DFT results

chalcopyrite-type ZnSiP$_2$, under uniaxial strain of -2% in the [110] direction
functional: vdW-DF2
strain energy E$_s$: 3.386 meV/atom
uniaxial tensile stress (negative in compression): -2.634 GPa

Mg-Au-Zn compound MgAuZn (#74)
functional: SCAN+rVV10
remark: doubtful: it includes the strain energy of another functional's geometry
enthalpy of formation: -0.47 eV/atom

Sc6Bi2SbS3 (C2/m)
functional: HISS
calculated energy band gap: 0.00 eV

2H delafossite CuAlO$_2$
functional: r²SCAN
remark: without LO-TO splitting
highest Γ-point phonon frequency: 864 cm-1
observed: CuAlO2 (delafossite 3R, R-3m): highest zone-centre phonon = 773 cm⁻¹ (powder, 300 K, Raman spectroscopy)

Sc-Zn-Cd-Sn compound Sc$_4$ZnCd$_3$Sn$_4$ (#44)
functional: r²SCAN
remark: doubtful: it relaxed to a cell whose proportions differ from the given one's by over 8%
enthalpy of formation: -0.39 eV/atom

Ca-Ga compound Ca$_5$Ga (#123)
functional: r2SCAN+D3(BJ)
density of states within about 0.2 eV of the Fermi energy: 0.888 states/eV per atom

Zr$_3$GeO$_8$ (#121)
functional: r²SCAN
static ε$_r$: 23.1

lead niobium oxide Pb$_2$NbO$_4$ (#139)
functional: HSE
cell volume per atom: 15.0 Å³ per atom